Calculated properties

Formula & Symmetry & Case & Functional & Remark & Result & experiment \\
\hline
beta-V2O5 & P21/m & Pb substituting for V (4-fold site), 1 in 8 & r2SCAN+D3(BJ) & - & lattice parameter a 6.633 Å; b 3.501 Å; unit-cell parameter c 6.849 Å; average distance from the dopant site to its 4 nearest neighbors 2.107 Å; volume change per atom 1.297 % & - \\
intermetallic CaTi₂Ir₃ & P4/mmm & - & r2SCAN & - & lattice parameter a 3.061 Å; unit-cell parameter c 10.59 Å & - \\
ScSbS & P4/nmm & - & r2SCAN & - & lattice parameter a 3.993 Å; unit-cell parameter c 8.208 Å; ρ_calc 5.045 g/cm^3; avg. NN distance rNN 2.641 Å; S–neighbour distance averaged over the 5 closest atoms 2.810 Å & - \\
Cd3Hg2S4Se & F222 & Al substituting for Cd (site 2 of 2), 1 in 9 & r2SCAN & - & lattice parameter a 5.933 Å; b 5.940 Å; unit-cell parameter c 29.70 Å; average distance from the dopant site to its 4 nearest neighbors 2.286 Å; volume change per atom -0.538 % & - \\
Cd₄SSe₂Te & Pma2 & substitutional bismuth on the cadmium site (Bi(Cd)) (next to 1 S, 1 Se and 2 Te), sublattice concentration 1/16 & r2SCAN & - & lattice parameter a 8.684 Å; b 8.906 Å; unit-cell parameter c 6.158 Å; average distance from the dopant site to its 4 nearest neighbors 2.964 Å; volume change per atom 1.257 % & - \\
intermetallic TiTaRu₆ & P4/mmm & - & r2SCAN & - & lattice parameter a 3.836 Å; unit-cell parameter c 7.774 Å & - \\
intermetallic Co₂Cu₅ & R3̄m & substitutional gallium on the cobalt site (Ga(Co)), dopant: Ga, 12.5% & r2SCAN & - & lattice parameter a 2.518 Å; unit-cell parameter c 43.46 Å; average distance from the dopant site to its 12 nearest neighbors 2.529 Å; volume change per atom 1.139 % & - \\
intermetallic SrCu₂Al₃ & Cmcm & substitutional silicon on the aluminum site (Si(Al)) (7-fold site), sublattice concentration 1/12 & r2SCAN & - & lattice parameter a 10.49 Å; b 8.100 Å; unit-cell parameter c 5.112 Å; average distance from the dopant site to its 7 nearest neighbors 2.588 Å; volume change per atom -1.041 % & - \\
intermetallic TaPt₃ & Pmmn & - & r2SCAN & - & lattice parameter a 4.584 Å; b 5.566 Å; unit-cell parameter c 4.888 Å; ρ_calc 20.40 g/cm^3; avg. NN distance rNN 2.776 Å; Ta–neighbour distance averaged over the 12 closest atoms 2.801 Å & a = 4.56, b = 5.538, c = 4.874 Å (diffraction, on the paper's own axes) \\
Ca₄IrO₆ (calcium iridium oxide) & R3̄c & substitutional silver on the calcium site (Ag(Ca)) (8-fold site), sublattice concentration 1/16 & r2SCAN & - & lattice parameter a 9.353 Å; unit-cell parameter c 11.14 Å; average distance from the dopant site to its 8 nearest neighbors 2.632 Å; volume change per atom 0.844 % & - \\
In₂Ga₅P₂As₅ & P1 & substitutional aluminum on the indium site (Al(In)) (next to 4 As), sublattice concentration 1/4 & r2SCAN & - & lattice parameter a 4.029 Å; b 6.980 Å; unit-cell parameter c 12.10 Å; average distance from the dopant site to its 4 nearest neighbors 2.460 Å; volume change per atom -1.567 % & - \\
intermetallic PtZn₃ & Pm3̄m & substitutional cobalt on the platinum site (Co(Pt)), sublattice concentration 1/8 & r2SCAN & - & lattice parameter a 3.806 Å; average distance from the dopant site to its 12 nearest neighbors 2.634 Å; volume change per atom -1.159 % & - \\
intermetallic SrCuZn₃ & Cmcm & - & r2SCAN & - & lattice parameter a 6.231 Å; b 10.06 Å; unit-cell parameter c 6.201 Å; ρ_calc 5.934 g/cm^3; avg. NN distance rNN 2.643 Å; closest atom–atom distance 2.483 Å & - \\
chalcopyrite AgInS₂ & - & substitutional cadmium on the silver site (Cd(Ag)), sublattice concentration 1/8 & r2SCAN & - & lattice parameter a 5.901 Å; unit-cell parameter c 11.48 Å; average distance from the dopant site to its 4 nearest neighbors 2.576 Å; volume change per atom 1.464 % & - \\
ZnSiO₃ & Ibam & substitutional iron on the silicon site (Fe(Si)), sublattice concentration 1/8 & HSE06 & - & lattice parameter a 9.355 Å; b 11.01 Å; unit-cell parameter c 5.515 Å; average distance from the dopant site to its 4 nearest neighbors 1.768 Å; volume change per atom 1.297 % & - \\
intermetallic SrAg₄In₈ & C2/m & - & r2SCAN & - & lattice parameter a 11.68 Å; b 10.05 Å; unit-cell parameter c 5.936 Å & - \\
intermetallic PtNi₂Cu₅ & Pbam & substitutional zinc on the platinum site (Zn(Pt)), sublattice concentration 1/4 & r2SCAN & - & lattice parameter a 5.093 Å; b 10.18 Å; unit-cell parameter c 3.582 Å; average distance from the dopant site to its 12 nearest neighbors 2.536 Å; volume change per atom -0.755 % & - \\
Gd3SbO3 & C2/m & Ba substituting for Gd (site 2 of 3), 16.7% Ba & PBEsol & not the ground state & lattice parameter a 13.49 Å; b 3.774 Å; unit-cell parameter c 12.14 Å; average distance from the dopant site to its 4 nearest neighbors 2.667 Å; volume change per atom 5.868 % & - \\
chalcopyrite AgGaSe₂ & I4̄2d & substitutional aluminum on the gallium site (Al(Ga)), sublattice concentration 1/10 & r2SCAN & - & lattice parameter a 6.015 Å; unit-cell parameter c 10.99 Å; average distance from the dopant site to its 4 nearest neighbors 2.400 Å; volume change per atom -0.107 % & - \\
La₂Pd₃AuAs₄ (lanthanum palladium gold arsenide) & P4̄m2 & - & r2SCAN & - & lattice parameter a 4.512 Å; unit-cell parameter c 9.907 Å & - \\
Hf₃Cr₂C₂N₃ & R3m & - & PBEsol & - & lattice parameter a 3.146 Å; unit-cell parameter c 36.58 Å & - \\
Hf₇C₂N₅ & I4/mmm & - & r2SCAN & - & lattice parameter a 3.223 Å; unit-cell parameter c 31.95 Å & - \\
HfTi2TaN4 & Pmm2 & - & r2SCAN & - & lattice parameter a 3.006 Å; b 5.310 Å; unit-cell parameter c 5.178 Å & - \\
FeCoHfSi2 & I-4m2 & Ga substituting for Co, 1 in 5 & PBEsol & - & lattice parameter a 3.731 Å; unit-cell parameter c 9.555 Å; average distance from the dopant site to its 4 nearest neighbors 2.380 Å; volume change per atom 1.447 % & - \\
TiSn3S8 & C2/m & Bi substituting for Sn (site 1 of 2), 1 in 6 & r2SCAN+rVV10 & - & lattice parameter a 24.42 Å; b 3.625 Å; unit-cell parameter c 6.340 Å; average distance from the dopant site to its 6 nearest neighbors 2.668 Å; volume change per atom 1.380 % & - \\
HfZr₂TiS₈ (hafnium zirconium titanium sulfide) & P3̄m1 & substitutional arsenic on the sulfur site (As(S)) (site 1 of 4), sublattice concentration 1/24 & r2SCAN+D3(BJ) & - & lattice parameter a 3.605 Å; unit-cell parameter c 23.02 Å; average distance from the dopant site to its 3 nearest neighbors 2.645 Å; volume change per atom -0.712 % & - \\
Heusler FeCo₂Ga & - & substitutional silver on the cobalt site (Ag(Co)), sublattice concentration 1/16 & r2SCAN & - & lattice parameter a 5.723 Å; average distance from the dopant site to its 8 nearest neighbors 2.579 Å; volume change per atom 2.773 % & - \\
intermetallic ScTa₂Fe₉ & C2/m & substitutional lead on the tantalum site (Pb(Ta)), sublattice concentration 1/6 & PBEsol & - & lattice parameter a 8.238 Å; b 4.757 Å; unit-cell parameter c 8.203 Å; average distance from the dopant site to its 16 nearest neighbors 2.871 Å; volume change per atom 1.843 % & - \\
B2 PdIn & - & substitutional titanium on the indium site (Ti(In)), dopant: Ti, 12.5% & PBEsol & - & lattice parameter a 3.233 Å; average distance from the dopant site to its 8 nearest neighbors 2.725 Å; volume change per atom -1.265 % & - \\
Cd₂HgTe₃ (cadmium mercury telluride) & - & slab cut parallel to the (010) plane, approximately 14 Å thick, {110} in cubic notation & PBEsol & - & lattice parameter a 4.600 Å; b 6.487 Å; avg. NN distance rNN 2.774 Å; distance between the outermost atomic planes 11.98 Å & - \\
TaNb₄Si₃ (tantalum niobium silicide) & C2/c & - & r2SCAN & - & lattice parameter a 11.24 Å; b 10.02 Å; unit-cell parameter c 5.093 Å & - \\
wurtzite MgSe & P63mc & - & r2SCAN & - & lattice parameter a 4.222 Å; unit-cell parameter c 6.813 Å & a = 4.145, c = 6.723 Å (hexagonal) \\